DFT results

| Compound | Symmetry | Case | Theory | Remark | Result | experiment |
|---|---|---|---|---|---|---|
| monoclinic AgInCl4 | C2/m | 2D form, 2 layers | PW91 | - | calculated minimum direct band gap 1.791 eV | - |
| AlGa$_{5}$Te$_{5}$Se | - | two-dimensional crystal | DFT (PBE) | - | unit-cell parameter a 4.092 Å; unit cell dimension b 11.97 Å; average nearest-neighbor distance ⟨d$_{NN}$⟩ 2.558 Å; thickness between the outermost atoms 5.347 Å; average distance from Al to its 4 nearest neighbors 2.575 Å | - |
| trigonal TiSnS$_{4}$ (titanium tin sulfide) | P-3m1 | - | PBEsol0 | - | calculated maximum bandgap in the neighbourhood of the Fermi energy 1.667 eV; calculated electronic gap between occupied and empty levels 1.667 eV | - |
| indium nitride | - | (10-10) slab, 6.2 Å thick | rev-vdW-DF2 | - | ionization potential (IP) 5.44 eV | - |
| orthorhombic In$_{2}$AlGaP$_{2}$As$_{2}$ | Fmm2 | - | DFT (r2SCAN) | - | unit-cell parameter a 8.133 Å; unit cell dimension b 8.189 Å; unit cell dimension c 11.62 Å | - |
| indium phosphide | - | (110) slab, 6.2 Å thick | DFT (PBE) | - | electron affinity (EA) 4.60 eV | electron affinity = 4.4 eV ((110) face, derived from the photoelectric threshold) |
| aluminum diboride | - | (10-11)-oriented film, approximately 12 Å thick | DFT (PBE) | - | workfunction 4.51 eV | - |
| Zn4SeS3 | P-43m | - | HSE06@PBE | - | calculated VBM–CBM gap 3.03 eV | - |
| trigonal cesium hexafluorozirconate | P-3m1 | - | PW91 | - | formation energy per atom -3.73 eV atom⁻¹ | - |
| HfZr2TiSi4 | Pm | neutral Ti-on-Zr antisite (site 2 of 2), 32-atom cell, from the pure elements | SevenNet-0 (machine-learned potential) | - | E$_{f}$ 0.35 eV | - |
| B2 thorium monoarsenide | - | - | DFT (r2SCAN) | - | cell volume per atom 24.3 A^3/atom | ThAs (Fm-3m): volume = 26.62 Å³/atom (diffraction) |
| monoclinic HfZr$_{2}$Ti$_{2}$N$_{5}$ (hafnium zirconium titanium nitride) | C2/m | Ta$_\text{Zr}$ center, doped with 25% tantalum | DFT (LDA) | - | density of states within about 0.4 eV of the Fermi energy 0.402 states/eV per atom | - |
| silver | - | (001) slab, 4.1 Å thick | DFT (PBE) | - | E$_{surf}$ 0.84 J/m² | Ag (Fm-3m): mean surface energy = 1.14 J/m² (crystal-vapor) |
| YTaO4 | P21 | - | SevenNet-0 (machine-learned potential) | - | lowest zone-centre optic mode frequency (negative when imaginary) 90.98 cm-1 | - |
| InAlN$_{2}$ (indium aluminum nitride) | - | (11-20)-oriented film, around 8 Å in thickness, indices relative to the ordered structure's axes | DFT (PBEsol) | - | unit-cell parameter a 5.442 Å; unit cell dimension b 5.723 Å; average nearest-neighbor distance ⟨d$_{NN}$⟩ 1.918 Å; thickness between the outermost atoms 6.987 Å | - |
| MnP-type palladium monosilicide | - | (100) slab, 5.6 Å thick | DFT (r2SCAN) | - | calculated VBM–CBM gap 0.00 eV | bulk PdSi (B31, Pnma): band gap = 0 eV (a metal, no gap) |
| gamma-germanium nitride | - | neutral V$_\text{Ge}$ center (4-fold site), in the germanium-rich limit, using a cell of 28 atoms | MACE-MPA-0 (machine-learned potential) | - | E$_{f}$ 5.67 eV | - |
| orthorhombic HfNbZr$_{2}$O$_{8}$ (hafnium niobium zirconium oxide) | Fmm2 | neutral Nb$_\text{Zr}$ center, pure-element reservoirs, 24-atom supercell | DFT (PBE) | doubtful: it includes the strain energy of another functional's geometry | E$_{f}$ 3.32 eV | - |
| rhombohedral intermetallic PtCuAl$_{4}$ | R-3m | Ge$_\text{Al}$ center (4-fold site), site fraction 1/16 | DFT (r2SCAN) | - | unit-cell parameter a 4.117 Å; unit cell dimension c 20.21 Å; doped-site bond distance d$_{avg}$, averaged over the 4 nearest neighbours 2.519 Å; ΔV$_{atom}$/V$_{atom}$ 0.032 % | - |
| wurtzite aluminum arsenide | - | (11-20) slab, 10.1 Å thick | DFT (PBE) | - | electron affinity (EA) 3.88 eV | AlAs (F-43m): electron affinity = 3.5 eV (300 K) |
| NbV | - | (010) film, about 14 Å thick ({110} on the underlying cubic axes), with Cr for the outermost V | DFT (PBE) | - | magnetic moment 0.09 μB per atom | - |
| orthorhombic Zn$_{5}$Se$_{3}$Te$_{2}$ | Imm2 | - | PET-MAD-S 1.6 (machine-learned potential) | - | B$_{0}$ 54 GPa | - |
| tetragonal LaNi$_{2}$P$_{2}$ (lanthanum nickel phosphide) | I4/mmm | S$_\text{P}$ center, doped with 25% sulfur | DFT (PBEsol) | - | density of states within about 0.4 eV of the Fermi energy 0.663 states/eV per atom | - |
| rutile titanium dioxide | P4$_{2}$/mnm | Al$_\text{Ti}$ center, biaxial ε$_{∥}$ = +1.2% on (001), doping level 1/8 | PET-OMAD-S+D3(BJ) (machine-learned potential) | - | substitutional energy 2.48 eV | - |
| Al4P3As | Amm2 | neutral Al vacancy (next to 4 P), under -1.2% of biaxial strain in the (001) plane, 32-atom cell, from the pure elements | DFT (LDA) | - | E$_{f}$ 5.14 eV | - |
| orthorhombic MgSiN2 | Pna21 | - | hybrid DFT (HSE06) | - | calculated VBM–CBM gap 5.38 eV | band gap = 5.6 eV (X-ray emission and absorption) |
| tetragonal Cd$_{3}$SeTe$_{2}$ | I-4m2 | Cl$_\text{Se}$ center, doped with 20% chlorine | DFT (r2SCAN) | - | calculated maximum bandgap in the neighbourhood of the Fermi energy 0.963 eV; calculated electronic gap between occupied and empty levels 0.000 eV | - |
| nitratine (sodium nitrate) | R-3c | Hg$_\text{Na}$ center, site fraction 1/8 | PET-OMat-S (machine-learned potential) | - | substitutional energy 4.15 eV | - |
| fcc iron | Fm-3m | (001) slab, 3.5 Å thick | MEAM (force field) | not the ground state | E$_{surf}$ 2.29 J/m² | Fe (γ, Fm-3m): mean surface energy = 2.1 J/m² (polycrystal) |
| cubic Sn$_{3}$PbSe$_{4}$ (tin lead selenide) | Pm-3m | neutral Pb$_\text{Se}$ center (next to 6 Sn), supercell of 32 atoms | DFT (r2SCAN) | - | calculated electronic gap between occupied and empty levels 0.000 eV | - |
| pyrite-type nickel disulfide | - | Sn$_\text{Ni}$ center, doped with 25% tin | DFT (PBEsol) | - | density of states within about 0.4 eV of the Fermi energy 0.680 states/eV per atom | - |
| MoSi2-type Hf$_{2}$Cu | - | - | DFT (PBE) | - | density of states within about 0.4 eV of the Fermi energy 0.569 states/eV per atom | - |